Simulation summary

Crystal, Symmetry, System, Method, Remark, Net magnetic moment [μB per atom], experimental value
ordered Mg0.5Cd0.5CoO2, #6, -, r2SCAN, not the ground state, 0.75, -
CuCoNi, #107, -, PBEsol, -, 0.72, -
La6Ni6As17, #217, -, PBE, -, 0.00, -
Fe3Co3Si2, R3m, -, WC, -, 1.30, "Fe1.5Co1.5Si (alloy, Fm-3m): saturation moment per atom = 1.405 μB (1.8 K, SQUID magnetometry)"
Cu3Au-type Ni3Mn, -, "ε_biax = +1% in the (111) plane, all other strains zero", PBEsol, -, 1.15, unstrained Ni0.75Mn0.25 (Pm-3m): saturation moment per atom = 1.02 μB (atomically ordered)
Y2FeIn, P63cm, -, PBE, -, 0.25, -
SrLaFe2O6, #123, -, optB88-vdW, -, 0.63, -
CoFe, #166, -, PBEsol, -, 2.01, CoFe (Pm-3m): saturation moment per atom = 2.5 μB (0 K)
PdCoNi2, F-43m, -, PBE, -, 0.87, -
Lu2FeC4, Ibam, -, PBE, -, 0.00, -
hcp Co, P63/mmc, -1.6% biaxial strain in the (0001) plane, PBEsol, -, 1.58, unstrained Co (P63/mmc): saturation moment per atom = 1.72 μB (extrapolated to 0 K)
Mn2GaSi, #31, ferromagnetic order, AM05, -, 1.05, -
FeCoPtNi, #47, P = 1.5 GPa, WC, -, 1.38, "Fe0.25Co0.25Ni0.25Pt0.25 (alloy, Fm-3m) at ambient pressure: saturation moment per atom = 1.456 μB (50 K, isothermal magnetization curve)"
TiNbRuCo, #99, -, PBE, -, 0.39, -
Li8VO6, R-3, at 9 GPa, PBEsol, -, 0.07, -
CoAu2Cu, #12, -, PBEsol, -, 0.42, -